Calculated properties

MACE-MPA-0 (machine-learned potential) predicts that Zr2Hf3N4 (space group C2/m) (remark: without LO-TO splitting) has a highest zone-center phonon frequency of 488 cm⁻¹.
PET-OMat-S (machine-learned potential) predicts that Mn2PtCo (space group I-4m2) (remark: without LO-TO splitting) has a highest zone-center phonon frequency of 251 cm⁻¹.
PBEsol gives SnPdCuAu (space group Ama2) a volume of 16.0 Å³ per atom.
HSE06 predicts that NaAuTeSe2 (space group C2/c) (remark: doubtful: it includes the strain energy of another functional's geometry) has a formation energy of -0.39 eV per atom.
PBEsol gives Ni5Si (space group P-62m) (+1.5% uniaxial strain along [11-20]) a density of states within about 0.2 eV of the Fermi level of 1.251 states/eV per atom, an energy relative to the unstrained cell of 1.619 meV/atom and a uniaxial stress, positive in tension of 3.341 GPa.
HSE06 gives TlK2PO4 (space group Imm2) (+1.5% biaxial strain in the (001) plane) a calculated band gap of 5.07 eV.
GW (G₀W₀@PBEsol) predicts that Sr2GeF8 (space group C2/m) has a calculated smallest direct gap of 9.468 eV.
PET-OMat-S+D3(BJ) (machine-learned potential) gives GaBr2I (space group C2/m) (at 4 GPa) a volume of 29.7 Å³ per atom.
r2SCAN predicts that Cr3Sr4O10 (space group I4/mmm) (+0.8% biaxial strain in the (001) plane) (remark: not the ground state) has a lattice constant a of 3.868 Å, a lattice constant c of 27.38 Å, a density of 5.404 g/cm³, a mean distance to the nearest neighbour of 2.064 Å, a shortest distance from O to its first shell of neighbours of 1.845 Å and a longest distance from O to its first shell of neighbours of 1.951 Å.
DSH gives corundum-type In2O3 (space group R-3c) (-4.5% uniaxial strain along [1-100], other dimensions held) a calculated smallest direct gap of 3.859 eV. Measurements on unstrained In2O3 (Ia-3) find a band gap of 2.6 eV.
r2SCAN predicts that Ti2Al2BaO8 (space group P-3) has a calculated smallest direct gap of 5.251 eV.
PBEsol predicts that RbKCs2S6 (space group Cm) has a hole mass (harmonic mean over directions) of 2.957 m_e, a shear modulus (Hill average) of 8.43 GPa, a Young's modulus (Hill average) of 21.51 GPa, a Poisson's ratio (Hill average) of 0.276 and a longitudinal speed of sound in a polycrystal of 2.918 km/s.
SevenNet-0 (machine-learned potential) predicts that AlTlF6 (space group R-3) has a bulk modulus of 27 GPa.
rev-vdW-DF2 predicts that BiAuCa (space group P63/mmc) has a bulk modulus of 47 GPa.
rev-vdW-DF2 gives As2SSe2 (space group C2/m) (at 0.5 GPa) (remark: doubtful) an onset of strong absorption (10 per μm) of 1.100 eV.
PET-OMAD-S (machine-learned potential) gives Mg3CdS3Se (space group Pmm2) a bulk modulus of 54 GPa.
HSE06 gives GaZn2La4 (space group R-3m) a formation energy of -0.30 eV per atom.
rev-vdW-DF2 gives InLuTe3 (space group Cmc21) a formation energy of -0.77 eV per atom.
HSE06 gives Ba2ZrGeO6 (space group P4/mmm) (P4/mmm order with 33% unlike pairs) a volume of 13.4 Å³ per atom.
HSE06 predicts that MgPb2ZnTe4 (space group I-4) has a volume of 38.8 Å³ per atom.
PET-MAD-S 1.6 (machine-learned potential) gives HgBe4S3Se2 (space group Imm2) a bulk modulus of 79 GPa.
rev-vdW-DF2 gives Hf2S3Te (space group C2/m) (-2% uniaxial strain along [010]) a volume of 23.9 Å³ per atom.
HSE06 gives TaIrCo4 (space group F-43m) (remark: doubtful) a formation energy of -0.27 eV per atom.
DD-r²SCANH gives SnAl2ZnN4 (space group I-42m) a calculated band gap of 3.29 eV.
MS-PBEl predicts that C10H12As2 (space group P-1) (remark: doubtful: it includes the strain energy of another functional's geometry) has a formation energy of 0.02 eV per atom.
PBEsol+DMFT predicts that In2NiZr6 (space group P-62m) has a largest lasting moment of a d shell in the paramagnet of 0.042 μB, a largest instantaneous moment of a d shell of 1.075 μB and a mass enhancement of the quasiparticles of 1.012.
PET-OMat-S (machine-learned potential) predicts that Mo2Ru3Ni3 (space group P-6m2) has a shear modulus (Hill average) of 107.8 GPa, a Young's modulus (Hill average) of 283.1 GPa, an elastic constant C11 of 388.6 GPa, an elastic constant C12 of 184.8 GPa, an elastic constant C13 of 171.7 GPa and an elastic constant C33 of 440.1 GPa.
PBEsol gives GaInAg2O4 (space group P-3m1) a shear modulus (Hill average) of 36.00 GPa, a Young's modulus (Hill average) of 99.21 GPa, an elastic constant C11 of 186.6 GPa, an elastic constant C12 of 84.39 GPa and an elastic constant C13 of 89.27 GPa.
r2SCAN predicts that Mg2Hg3ZnS6 (space group P3m1) (at 0.5 GPa) has a calculated band gap of 0.89 eV.
r2SCAN gives L12 GaFe3 (space group Pm-3m) a net magnetic moment of 1.82 μB per atom.
PBEsol predicts that Ga2PtSrSi (space group I4mm) (at 7.5 GPa) has a density of states within about 0.2 eV of the Fermi level of 0.377 states/eV per atom.
PBEsol predicts that Co2YGe2 (space group I4/mmm) has a density of 7.670 g/cm³, a mean distance to the nearest neighbour of 2.451 Å, a lattice constant a of 3.896 Å, a lattice constant c of 10.04 Å and a mean distance from the Y site to its 16 nearest neighbours of 3.108 Å. As measured, it has a = 3.97, c = 10.06 Å (ThCr2Si2-type tetragonal, 300 K, powder x-ray diffraction).